Simulation summary

Q: What does LDA give for tetragonal CaPbZr₂O₆ in P4/mmm, no. 123?
A: The theoretical Eg is 2.83 eV.

Task: estimate the LAK result for trigonal Cd₂HgZnTe₄ in P3m1, no. 156 (ordered P3m1 structure with 40% unlike-atom pairs) (remark: doubtful: it includes the strain energy of another functional's geometry).
Answer: total energy with respect to the P3m1 configuration with 20% unlike-atom pairs 0.953 meV/atom

Task: estimate the PBE result for trigonal Zr₂HfO₆ in P3̄m1, no. 164.
Answer: ρ_calc 7.603 g/cc, mean nearest-neighbor separation 2.205 Å, cell length a 3.610 Å, unit-cell parameter c 8.844 Å and average nearest-neighbor distance at the 8-coordinate Hf site 2.203 Å

Task: estimate the optB88-vdW result for Mg4As2Se in P-6m2.
Answer: me* 0.10 m_e

Q: What does r2SCAN give for Sr3Hf2ZrO9 in P4/mmm (-3% biaxial strain in the (001) plane)?
A: The atomic volume is 13.4 A^3/atom.

Q: What does PET-OMat-S (machine-learned potential) give for orthorhombic ordered Cd₀.₅Zn₀.₅Sb₂ in F222, no. 22?
A: The atomic volume is 30.7 A^3/atom.

Task: estimate the PBE result for 2H-ScCuO2 in P63/mmc (remark: without LO-TO splitting).
Answer: highest phonon wavenumber at q = 0 (without LO–TO splitting) 716 cm-1

Q: What does r2SCAN give for Si2N2O in Cmc21?
A: The orientationally averaged effective hole mass (harmonic average) is 2.342 m_e.

Task: estimate the PBEsol result for rhombohedral Lu₂Pt₈GaSb in R3m, no. 160 (under 5 GPa pressure).
Answer: atomic volume 17.1 A^3/atom

Task: estimate the WC result for rhombohedral Ba₂LaRuO₆ in R3̄, no. 148 (under 5 GPa pressure).
Answer: magnetic moment 0.30 Bohr magnetons per atom

Q: What does PBEsol give for orthorhombic NbRuCoAg in Pmmm, no. 47?
A: The density of states N(E) averaged over approximately EF ± 0.2 eV is 0.663 states/eV per atom, the average electron speed at the Fermi level is 2.821 10⁵ m/s, the electron spin polarization in an energy window around EF is -63.97 % and the largest on-site spin moment is 0.782 μ_B.

Q: What does MACE-MPA-0 (machine-learned potential) give for cubic perovskite SZO (+3% (111) biaxial strain)?
A: The atomic volume is 15.3 A^3/atom.
As measured, unstrained SrZrO3 (Pnma) has a volume of 13.79 Å³/atom (diffraction).

Task: estimate the PBEsol+D3 result for In4As3Sb in Amm2 (-1.5% biaxial strain in the (001) plane).
Answer: energy difference ΔE with respect to the unstrained lattice 2.928 meV/atom and average in-plane stress (tensile positive) -1.071 GPa

Task: estimate the PBE0@PBE result for ilmenite-type LiTaO3 in R-3.
Answer: theoretical minimum vertical band gap 7.011 eV
In the lab, LiTaO3 (R3c) shows a smallest direct gap of 4.9 eV (298 K).

Q: What does rigid-ion Morse (force field) give for BaSrZr2O6 in Amm2 (+0.5% uniaxial strain along [001]) (remark: doubtful)?
A: The atomic volume is 14.6 A^3/atom.

Q: What does rev-vdW-DF2 give for orthorhombic Sn₂Cd₂SeTe₃ in Pmm2, no. 25 (uniaxially strained by -1.2% along [001])?
A: The atomic volume is 28.8 A^3/atom.

Task: estimate the PET-OMat-S (machine-learned potential) result for trigonal VW₃CN₃ in P3m1, no. 156.
Answer: ΔEf -0.43 eV atom⁻¹

Task: estimate the MACE-MPA-0 (machine-learned potential) result for orthorhombic Ni₃Zn₃Sn₂ in Pmm2, no. 25.
Answer: atomic volume 14.9 A^3/atom

Q: What does HSE06@PBE give for a 2D sheet of Sn₂PtS₄Se₂ (biaxial strain ε∥ = -1.6%)?
A: The conduction band minimum below the vacuum level is 4.61 eV.

Task: estimate the WC result for cubic lanthanum ferrite (under 2 GPa pressure).
Answer: magnetic moment 0.56 Bohr magnetons per atom
In experiments on LaFeO3 (orthorhombic perovskite, Pnma) at ambient pressure, the saturation moment per atom is 0.0088 μB (single crystal, in a saturating field, weak ferromagnetic moment of canted antiferromagnet).

Q: What does PBE give for a 2D sheet of ordered MoSe₀.₅Te₁.₅ (uniaxial strain εxx = -0.5%, x ∥ shortest lattice vector)?
A: The resulting in-plane strain in the transverse direction is 0.113 %.

Q: What does LDA give for hexagonal TiCu in P6̄m2, no. 187?
A: The density of states N(E) averaged over approximately EF ± 0.2 eV is 0.973 states/eV per atom and the average electron speed at the Fermi level is 3.137 10⁵ m/s.

Q: What does LDA give for a 2D sheet of W₂MoS₅Se (uniaxial strain εxx = +1%, x ∥ shortest lattice vector)?
A: The theoretical Eg is 1.71 eV.

Q: What does SevenNet-0 (machine-learned potential) give for orthorhombic lead(II) fluoride (-1% (010) biaxial strain)?
A: The atomic volume is 16.6 A^3/atom.
When unstrained PbF2 (Pnma) is measured, the volume is 16.01 Å³/atom (diffraction).

Q: What does r2SCAN give for Co3Pt2Ni3 in P4mm?
A: The density of states N(E) averaged over approximately EF ± 0.2 eV is 0.892 states/eV per atom, the electron spin polarization in an energy window around EF is -68.61 % and the largest on-site spin moment is 2.003 μ_B.

Task: estimate the r2SCAN result for GeSiO4 in P2 (-1% uniaxial strain along [001]).
Answer: frequency of the lowest Γ-point optical mode (negative values denote imaginary frequencies) 65.49 cm-1, ε∞ (isotropic average) 2.646 and directionally averaged long-wavelength refractive index 1.627

Task: estimate the LDA result for orthorhombic Cd₃MnTe₄ in Pmm2, no. 25 (+1.5% (001) biaxial strain).
Answer: magnetic moment 0.00 Bohr magnetons per atom

Q: What does SevenNet-l3i5 (machine-learned potential) give for SrFe2TiO6 in R32 (remark: without LO-TO splitting)?
A: The highest phonon wavenumber at q = 0 (without LO–TO splitting) is 708 cm-1.

Task: estimate the PBE result for monoclinic TiPt₂IrSi₄ in Pm, no. 6.
Answer: ΔEf -0.62 eV atom⁻¹

Task: estimate the PBEsol result for orthorhombic Sr₂HfTiO₆ in Pmm2, no. 25 ([010], [100] shear strain component = +3%).
Answer: me* 1.50 m_e

Q: What does PBEsol give for tetragonal Cu₂AlSe₂ in I4/mmm, no. 139?
A: The ρ_calc is 6.022 g/cc, the mean nearest-neighbor separation is 2.588 Å, the cell length a is 3.590 Å, the unit-cell parameter c is 13.36 Å and the average nearest-neighbor distance at the 8-coordinate Al site is 3.014 Å.

Q: What does PET-OMat-S (machine-learned potential) give for Na2Zn3GeAs4 in C222?
A: The atomic volume is 22.3 A^3/atom.